Compound & Symmetry & Method & Cell volume per atom [Å³/atom] & observed \\
\hline
silver trifluoromethanesulfonate (AgCSO3F3) & R-3 & r2SCAN+rVV10 & 14 & volume 14.78 Å³/atom (100 K, diffraction) \\
IrZr & Cmcm & r2SCAN & 18 & IrZr (Pm-3m): volume 18.26 Å³/atom (diffraction) \\
O4PRu & Cmcm & r2SCAN & 11 & - \\
Nb2O15Sr4Ti3 & R-3m & r2SCAN & 13 & - \\
GeP2Se6 & R3 & r2SCAN+rVV10 & 25 & - \\
RbSmS2 & R-3m & r2SCAN+rVV10 & 28 & volume 28.34 Å³/atom (293 K, diffraction) \\
full-Heusler LuPd2Sn & - & r2SCAN & 19 & volume 18.34 Å³/atom (diffraction) \\
Al5Pd4Ti & P4/mmm & r2SCAN & 15 & - \\
Cl8NSc5 & C2/m & r2SCAN & 21 & - \\
LaMnO6SrTa & Pc & r2SCAN+U & 13 & - \\
Lu5O12Ru2 & C2/m & r2SCAN & 12 & - \\
AgCr4MgSe8 & F-43m & r2SCAN & 22 & - \\
AlSiTe & R-3m & r2SCAN+rVV10 & 27 & - \\
phoenicochroite (basic lead chromate) & - & r2SCAN & 16 & volume 15.86 Å³/atom (diffraction) \\
BiCuW2O8 & P-1 & r2SCAN & 13 & BiCuW2O8 (P1): volume 13.12 Å³/atom (diffraction) \\
HfGeF6 & Fm-3m & r2SCAN & 19 & - \\
calcite-type aluminum orthoborate & - & r2SCAN & 8 & volume 7.91 Å³/atom (diffraction) \\
KLi3O4Pb & P-1 & r2SCAN & 12 & volume 12.34 Å³/atom (diffraction) \\
O8PdSn2Sr2 & C2/m & r2SCAN & 14 & - \\
SnV3 & Pm-3n & r2SCAN & 16 & volume 15.39 Å³/atom (diffraction) \\
BBiS4Sn & P21 & r2SCAN+rVV10 & 23 & - \\
CuLa3S7Si & P63 & r2SCAN & 23 & - \\
praseodymium zirconate pyrochlore & - & r2SCAN & 14 & - \\
InO3Sc & R-3 & r2SCAN & 12 & - \\
Sc4TiN5 & I4/mmm & r2SCAN & 11 & - \\
F8SbY & P21/m & r2SCAN & 14 & - \\
double perovskite La2LiO6Os & - & r2SCAN & 12 & - \\
AgLaO2 & P63/mmc & r2SCAN & 19 & - \\
Cl5CoTl3 & I4/mcm & r2SCAN+U+rVV10 & 27 & volume 28.62 Å³/atom (diffraction) \\
plutonium oxybromide (PuOBr) & P4/nmm & r2SCAN & 22 & volume 20.41 Å³/atom (diffraction) \\
lead diselenide (PbSe2) & Pa-3 & r2SCAN+rVV10 & 31 & - \\
Ba3FeO7Sb & I4mm & r2SCAN+U & 15 & - \\